DFT results

compound, space group, system, method, remark, result, observed
rock-salt CsH, Fm-3m, -, revTPSS, -, Hill-averaged Poisson ratio 0.288; longitudinal acoustic velocity (polycrystalline average) 2.641 km s⁻¹; shear sound speed (polycrystalline) 1.440 km s⁻¹; Debye temperature (elastic) 149.7 K, -
antifluorite Li2Se, -, +0.8% uniaxial strain along [001], GGA-PBEsol, -, Hill-averaged Poisson ratio 0.193; longitudinal acoustic velocity (polycrystalline average) 4.903 km s⁻¹; shear sound speed (polycrystalline) 3.025 km s⁻¹; Debye temperature (elastic) 381.9 K, -
cubic LuRu, "Pm-3m, cubic", -, GGA-PBEsol, -, Hill-averaged Poisson ratio 0.316; longitudinal acoustic velocity (polycrystalline average) 4.143 km s⁻¹; shear sound speed (polycrystalline) 2.151 km s⁻¹; Debye temperature (elastic) 274.6 K, -
zinc-blende SiGe, F-43m, -, PET-OMAD-S (machine-learned potential), -, Hill-averaged Poisson ratio 0.249; longitudinal acoustic velocity (polycrystalline average) 5.925 km s⁻¹; shear sound speed (polycrystalline) 3.427 km s⁻¹; Debye temperature (elastic) 409.1 K, -
zincblende BP, "F-43m, cubic", +0.75% biaxial strain in the (110) plane, GGA-PBEsol, -, Hill-averaged Poisson ratio 0.126; longitudinal acoustic velocity (polycrystalline average) 11.24 km s⁻¹; shear sound speed (polycrystalline) 7.353 km s⁻¹; Debye temperature (elastic) 1057 K, "unstrained BP (F-43m): Poisson's ratio 0.15 (polycrystal, derived from nanoindentation modulus and X-ray bulk modulus), Debye temperature 985 K"
B1 InN, -, -, GGA-PBEsol, -, Hill-averaged Poisson ratio 0.255; longitudinal acoustic velocity (polycrystalline average) 6.117 km s⁻¹; shear sound speed (polycrystalline) 3.507 km s⁻¹; Debye temperature (elastic) 498.9 K, "InN (wurtzite, P63mc): Debye temperature 660 K (calorimetric, calorimetry)"
cubic diamond (C), -, at 8 GPa, GGA-PBE, -, Hill-averaged Poisson ratio 0.081; longitudinal acoustic velocity (polycrystalline average) 18.17 km s⁻¹; shear sound speed (polycrystalline) 12.27 km s⁻¹; Debye temperature (elastic) 2246 K, "C (Fd-3m) at ambient pressure: transverse speed of sound 12.35 km/s (295 K, Voigt-Reuss-Hill average of measured elastic constants); C (diamond, Fd-3m) at ambient pressure: Poisson's ratio 0.07 (CVD), longitudinal speed of sound 18000 m/s, or 18 km/s (average value), Debye temperature 2230 K (low-temperature value)"
Ba, Fm-3m, -, GGA-PBEsol, doubtful, Hill-averaged Poisson ratio 0.261, "Ba (bcc, Im-3m): Poisson's ratio 0.28 (polycrystal, derived from measured elastic moduli)"
rocksalt LiH, -, at 10 GPa, DFT-LDA, -, Hill-averaged Poisson ratio 0.139; longitudinal acoustic velocity (polycrystalline average) 12.42 km s⁻¹; shear sound speed (polycrystalline) 8.048 km s⁻¹; Debye temperature (elastic) 1428 K, "LiH (Fm-3m) at ambient pressure: Poisson's ratio 0.08 (polycrystal, 298 K, 7Li isotope, ultrasound), longitudinal speed of sound 10.05 km/s (polycrystal, 298 K, 7Li isotope, ultrasound), transverse speed of sound 7.18 km/s (polycrystal, 298 K, 6Li isotope, ultrasound), Debye temperature 1190 K (calorimetric, 7LiH, low-temperature value)"
rocksalt CaS, "Fm-3m, cubic", +2.4% uniaxial strain along [001], GGA-PBEsol, -, Hill-averaged Poisson ratio 0.214; longitudinal acoustic velocity (polycrystalline average) 6.491 km s⁻¹; shear sound speed (polycrystalline) 3.916 km s⁻¹; Debye temperature (elastic) 455.1 K, -
B1 RbBr, -, -, rSCAN, -, Hill-averaged Poisson ratio 0.279; longitudinal acoustic velocity (polycrystalline average) 2.654 km s⁻¹; shear sound speed (polycrystalline) 1.469 km s⁻¹; Debye temperature (elastic) 140.9 K, "Poisson's ratio 0.298 (NaCl structure, polycrystal, 298 K, Voigt-Reuss-Hill average of single-crystal constants, from single-crystal elastic constants), longitudinal speed of sound 2.587 km/s (NaCl structure, polycrystal, derived from elastic constants and density, VRH average), transverse speed of sound 1.403 km/s (isotropic speed), Debye temperature 130 K (298 K, from elastic constants)"
zinc-blende AlP, F-43m, -, GGA-PBEsol, -, Hill-averaged Poisson ratio 0.276; calculated Vickers hardness (empirical relation) 6.911 GPa; longitudinal acoustic velocity (polycrystalline average) 7.933 km s⁻¹; shear sound speed (polycrystalline) 4.413 km s⁻¹; Debye temperature (elastic) 534.8 K, "Vickers hardness 9.4 GPa (zincblende), Debye temperature 687 K (300 K)"
rocksalt SrS, -, at 4 GPa, GGA-PBEsol, -, Hill-averaged Poisson ratio 0.265; longitudinal acoustic velocity (polycrystalline average) 5.543 km s⁻¹; shear sound speed (polycrystalline) 3.135 km s⁻¹; Debye temperature (elastic) 355.0 K, -
B2 PdCu, "Pm-3m, cubic", -, GGA-PBEsol, -, Hill-averaged Poisson ratio 0.369, -
cubic TiNbMoAl, "F-43m, cubic", on the lattice of TiNbMoRu, r²SCAN, -, Hill-averaged Poisson ratio 0.361; longitudinal acoustic velocity (polycrystalline average) 6.463 km s⁻¹; shear sound speed (polycrystalline) 3.017 km s⁻¹; Debye temperature (elastic) 404.9 K, -
cubic NbFeSb, "F-43m, cubic", at 6 GPa, GGA-PBEsol, -, Hill-averaged Poisson ratio 0.304; longitudinal acoustic velocity (polycrystalline average) 6.097 km s⁻¹; shear sound speed (polycrystalline) 3.236 km s⁻¹; Debye temperature (elastic) 422.9 K, "NbFeSb (F-43m) at ambient pressure: Debye temperature 375 K (polycrystal, calorimetric, C/T vs T² fit below 11 K)"